DFT results

WV2O6 in C2
functional: r2SCAN meta-GGA
remark: not the ground state
magnetic moment per atom: 0.4 μ_B/atom

L10 FeNi, shear strain of +3.38% between the [001] and [100] directions
functional: PBEsol+SOC
magnetic moment per atom: 1.6 μ_B/atom
measured: unstrained Fe0.5Ni0.5 (alloy, Fm-3m): saturation moment per atom = 1.69 μB (experimental value quoted from Swartzendruber et al.)

corundum-type V2O3 in R-3c, +1.12% shear strain between [0001] and [11-20]
functional: DFT (PBEsol)
magnetic moment per atom: 0.4 μ_B/atom

tetragonal Co2FeNi in I4/mmm, tetragonal
functional: r2SCAN meta-GGA
magnetic moment per atom: 1.8 μ_B/atom

orthorhombic Al7Co5 in Amm2, orthorhombic, shear strain of +3% between the [100] and [010] directions
functional: DFT (PBEsol)
magnetic moment per atom: 0.1 μ_B/atom

beta-O in R-3m, rhombohedral, biaxial ε_∥ = -1%, (0001) plane
functional: HSEsol
magnetic moment per atom: 1.0 μ_B/atom

cubic CoCs2O6Rb in Fm-3m, cubic
functional: DFT (PBEsol)
magnetic moment per atom: 0.6 μ_B/atom

monoclinic Fe5Si in C2/m, monoclinic, FM state
functional: OFR2
magnetic moment per atom: 1.7 μ_B/atom

Pd3Co2 in Cmmm
functional: r2SCAN meta-GGA
magnetic moment per atom: 1.0 μ_B/atom

Co2Ag2Ir3 in Cm, -1.6% biaxial strain in the (001) plane
functional: DFT (PBEsol)
magnetic moment per atom: 0.5 μ_B/atom

cubic GdInNi4 in F-43m, cubic
functional: PBEsol+U
magnetic moment per atom: 1.2 μ_B/atom
measured: saturation moment per atom = 1.15 μB (powder, 2 K, SQUID magnetometry)

cubic Cu3O12Si4Sr in Im-3, cubic
functional: HSE06 hybrid DFT
magnetic moment per atom: 0.1 μ_B/atom